Simulation summary

cubic lanthanum oxyfluoride (F-43m) by r²SCAN => average volume per atom 16 A^3/atom [expt.: LaOF (R-3m): volume 15.96 Å³/atom (diffraction)]
PaUO5 (Pmma) by r²SCAN+rVV10 => average volume per atom 16 A^3/atom
SnLa2Br2 (R-3m) by r²SCAN+rVV10 => average volume per atom 36 A^3/atom
Ir2Os2Li (P6_3/mmc) by r²SCAN => average volume per atom 14 A^3/atom
Co15Fe2Y2 (R-3m) by r²SCAN => average volume per atom 13 A^3/atom
Ti2ScCuS6 (R-3) by r²SCAN+rVV10 => average volume per atom 18 A^3/atom
KAs2F7 (Imm2) by r²SCAN+rVV10 => average volume per atom 16 A^3/atom
Sr2SiC4N8 (I-4) by r²SCAN => average volume per atom 14 A^3/atom